Q: What does PET-OMat-S (machine-learned potential) give for Ga4SbPAs2 (Pm, No. 6) (1 + 1 superlattice)?
A: The formation energy is -0.3 eV/atom.

Q: What does DFT (LDA) give for a 2D sheet of tantalum disulfide (remark: doubtful: it includes the strain energy of another functional's geometry)?
A: The formation energy is -1.1 eV/atom.

Task: estimate the DFT (LDA) result for a sheet of SnS2.
Answer: formation energy -0.5 eV/atom

Task: estimate the PET-OMat-S (machine-learned potential) result for Mg4ZnCdAs4 (P-4m2, No. 115) (2 + 2 superlattice).
Answer: formation energy -0.4 eV/atom

Q: What does DFT (LDA) give for a 2D sheet of indium monoselenide?
A: The formation energy is -0.4 eV/atom.

Task: estimate the rSCAN result for TiPdPtNiSi4 (Pm) (2 + 2 superlattice) (remark: doubtful: it includes the strain energy of another functional's geometry).
Answer: formation energy -0.5 eV/atom

Q: What does SevenNet-l3i5 (machine-learned potential) give for SrZnF4 (P4/mmm)?
A: The formation energy is -3.0 eV/atom.

Task: estimate the DFT-r2SCAN result for Pb3CdSe4 (C2/m).
Answer: formation energy -0.7 eV/atom

Task: estimate the DFT-PBEsol result for L10 NiPd (P4/mmm, No. 123) (1 + 1 superlattice).
Answer: formation energy 0.0 eV/atom

Q: What does MACE-MPA-0 (machine-learned potential) give for MnFePtNi (R3m, No. 160) (remark: not the ground state)?
A: The formation energy is 0.0 eV/atom.

Q: What does SCAN give for Nb3Ir (Pm-3n, No. 223) (remark: doubtful: it includes the strain energy of another functional's geometry)?
A: The formation energy is -0.6 eV/atom.

Q: What does WC give for Ti4Ag2LiCu (P4mm, No. 99) (1 + 1 superlattice) (remark: doubtful: it includes the strain energy of another functional's geometry)?
A: The formation energy is 0.0 eV/atom.

Task: estimate the SevenNet-0 (machine-learned potential) result for BTaO4 (I41/amd, No. 141).
Answer: formation energy -2.7 eV/atom

Task: estimate the DFT-r2SCAN result for chalcopyrite cadmium germanium arsenide.
Answer: formation energy -0.2 eV/atom
In experiments on it, the formation enthalpy is -64.8 kJ/mol.

Q: What does DFT-PBE give for yttrium tantalate (P21, No. 4)?
A: The formation energy is -3.2 eV/atom.
Experiment gives YTaO4 (M' monoclinic, P2/c) a formation enthalpy of -2067 kJ/mol (powder, 298 K, oxide melt solution calorimetry with literature oxide enthalpies).

Task: estimate the RPBE result for Ti2AlC MAX phase (P63/mmc) (remark: doubtful: it includes the strain energy of another functional's geometry).
Answer: formation energy -0.7 eV/atom